DFT results

NaCl-type InTe (-3% (111) biaxial strain) was studied in PW91, where its density of states within about 0.2 eV of the Fermi energy equals 0.440 states/eV per atom and its average Fermi velocity equals 10.24 10⁵ m/s.
CuAu I was studied in GGA-PBEsol, where its density of states within about 0.2 eV of the Fermi energy equals 0.300 states/eV per atom, its average Fermi velocity equals 9.608 10⁵ m/s, its direction-averaged ωp equals 8.216 eV, its in-plane Drude plasma frequency equals 8.140 eV, its Drude plasma frequency for light polarized along c equals 8.367 eV and its ρ0λ averaged over transport directions equals 8.251 10⁻¹⁶ Ω m².
Within PBE+SOC, rock salt HfC (pressurized to 8 GPa) is found to have a density of states within about 0.2 eV of the Fermi energy of 0.130 states/eV per atom.
Within GGA-PBEsol, TiTa2CN2 (P-6m2, hexagonal) is found to have a density of states within about 0.2 eV of the Fermi energy of 0.686 states/eV per atom, an arithmetic mean of the Voigt and Reuss shear moduli of 183.1 GPa, a polycrystalline Young's modulus (Hill) of 459.1 GPa, a C11 of 568.0 GPa, a C12 of 198.2 GPa and a C13 of 116.4 GPa.
Nb3Sb (Pm-3n) was studied in WC (remark: doubtful), where its density of states within about 0.2 eV of the Fermi energy equals 0.472 states/eV per atom.
intermetallic ZrAu2In (Fm-3m, cubic) (lattice fixed to that of ZrCu2In) was studied in MS2, where its density of states within about 0.2 eV of the Fermi energy equals 0.291 states/eV per atom.
intermetallic BaZn (Pm-3m, cubic) was studied in r²SCAN, where its density of states within about 0.2 eV of the Fermi energy equals 0.740 states/eV per atom, its average Fermi velocity equals 6.335 10⁵ m/s, its direction-averaged ωp equals 4.957 eV and its ρ0λ averaged over transport directions equals 13.64 10⁻¹⁶ Ω m².
HfNi2Si2 (I4/mmm) was studied in rSCAN, where its density of states within about 0.2 eV of the Fermi energy equals 0.484 states/eV per atom.
L12 SnPt3 (Pm-3m, cubic) (pressurized to 4 GPa) was studied in GGA-PBEsol, where its density of states within about 0.2 eV of the Fermi energy equals 0.292 states/eV per atom, its average Fermi velocity equals 3.176 10⁵ m/s, its direction-averaged ωp equals 2.420 eV and its ρ0λ averaged over transport directions equals 29.69 10⁻¹⁶ Ω m².
rock salt ScSb (Fm-3m, cubic) was studied in GGA-PBEsol, where its density of states within about 0.2 eV of the Fermi energy equals 0.187 states/eV per atom, its average Fermi velocity equals 6.856 10⁵ m/s, its arithmetic mean of the Voigt and Reuss shear moduli equals 37.44 GPa, its polycrystalline Young's modulus (Hill) equals 95.73 GPa, its C11 equals 169.2 GPa and its C12 equals 23.39 GPa.
Within MS2, B2 RuAl (Pm-3m) (at 3 GPa) is found to have a density of states within about 0.2 eV of the Fermi energy of 0.757 states/eV per atom and an average Fermi velocity of 5.728 10⁵ m/s.
Within GGA-PBEsol, beta-CuPd is found to have a density of states within about 0.2 eV of the Fermi energy of 0.716 states/eV per atom, an average Fermi velocity of 3.686 10⁵ m/s, an arithmetic mean of the Voigt and Reuss shear moduli of 53.34 GPa, a polycrystalline Young's modulus (Hill) of 146.0 GPa, a C11 of 208.8 GPa and a C12 of 173.1 GPa.
bcc V (+0.5% (001) biaxial strain) was studied in r²SCAN, where its density of states within about 0.2 eV of the Fermi energy equals 1.671 states/eV per atom, its average Fermi velocity equals 4.116 10⁵ m/s, its direction-averaged ωp equals 8.155 eV, its in-plane Drude plasma frequency equals 8.127 eV, its Drude plasma frequency for light polarized along c equals 8.210 eV and its ρ0λ averaged over transport directions equals 3.560 10⁻¹⁶ Ω m². When unstrained V (Im-3m) is measured, the plasma energy is 5.29 eV (from infrared Drude fit, optical) and the plasma energy is 4.92 eV (from infrared Drude fit, optical).
Within LDA, white tin (Sn) (pressurized to 6 GPa) is found to have a density of states within about 0.2 eV of the Fermi energy of 0.426 states/eV per atom and an average Fermi velocity of 13.55 10⁵ m/s.
B1 TiC (uniaxial [111] strain of -1%) was studied in r²SCAN, where its density of states within about 0.2 eV of the Fermi energy equals 0.131 states/eV per atom, its direction-averaged ωp equals 3.808 eV, its in-plane Drude plasma frequency equals 3.752 eV, its Drude plasma frequency for light polarized along c equals 3.916 eV, its ρ0λ averaged over transport directions equals 23.53 10⁻¹⁶ Ω m² and its ab-plane ρ × λ equals 24.55 10⁻¹⁶ Ω m².
Within GGA-PBEsol, Os (P63/mmc, hexagonal) (pressurized to 1.5 GPa) is found to have a density of states within about 0.2 eV of the Fermi energy of 0.585 states/eV per atom, an average Fermi velocity of 8.042 10⁵ m/s, an arithmetic mean of the Voigt and Reuss shear moduli of 286.6 GPa, a polycrystalline Young's modulus (Hill) of 707.1 GPa, a C11 of 808.9 GPa and a C12 of 249.3 GPa. As measured, Os (P63/mmc) at ambient pressure has a shear modulus of 275.2 GPa (single crystal, Hill average of measured single-crystal constants), a C11 of 749.5 GPa (single crystal, 300 K) and a C12 of 229.9 GPa (single crystal, 300 K). As measured, Os (hexagonal, P63/mmc) at ambient pressure has a Young's modulus of 620 GPa (298 K).
Within optB86b-vdW, ScMgGe (scandium magnesium germanide) (P63/mmc, hexagonal) is found to have a density of states within about 0.2 eV of the Fermi energy of 0.477 states/eV per atom.
intermetallic WV2 (Fd-3m, cubic) (lattice fixed to that of TaV2) was studied in GGA-PBE, where its density of states within about 0.2 eV of the Fermi energy equals 0.581 states/eV per atom.
CrB-type CaSi (-0.8% (001) biaxial strain) was studied in PBE+D3, where its density of states within about 0.2 eV of the Fermi energy equals 0.420 states/eV per atom, its average Fermi velocity equals 4.015 10⁵ m/s, its strain energy per atom equals 1.131 meV/atom and its mean biaxial stress (tension positive) equals -1.014 GPa.
ordered Zr0.75Hf0.25N (Cmmm, orthorhombic) (lattice fixed to that of Zr3TiN4) was studied in r²SCAN, where its density of states within about 0.2 eV of the Fermi energy equals 0.311 states/eV per atom.
Within WC, L12 In3Y (-1.5% (001) biaxial strain) is found to have a density of states within about 0.2 eV of the Fermi energy of 0.446 states/eV per atom.
TiN (titanium nitride) (uniaxial ε_[111] = +2.4%, ε⊥ = 0) was studied in r²SCAN, where its density of states within about 0.2 eV of the Fermi energy equals 0.422 states/eV per atom, its average Fermi velocity equals 7.062 10⁵ m/s, its direction-averaged ωp equals 7.675 eV, its in-plane Drude plasma frequency equals 7.759 eV, its Drude plasma frequency for light polarized along c equals 7.504 eV and its ρ0λ averaged over transport directions equals 6.100 10⁻¹⁶ Ω m². Experimentally, unstrained TiN (Fm-3m) has a plasma energy of 7 eV.
Within GGA-PBE, Ti2RhCu (P4mm) (remark: doubtful: the average over energy may be far from the value at the Fermi level itself, and can even change the other way) is found to have a density of states within about 0.2 eV of the Fermi energy of 0.834 states/eV per atom.
W2Al3 (I4/mmm) was studied in PBE+SOC, where its density of states within about 0.2 eV of the Fermi energy equals 0.494 states/eV per atom.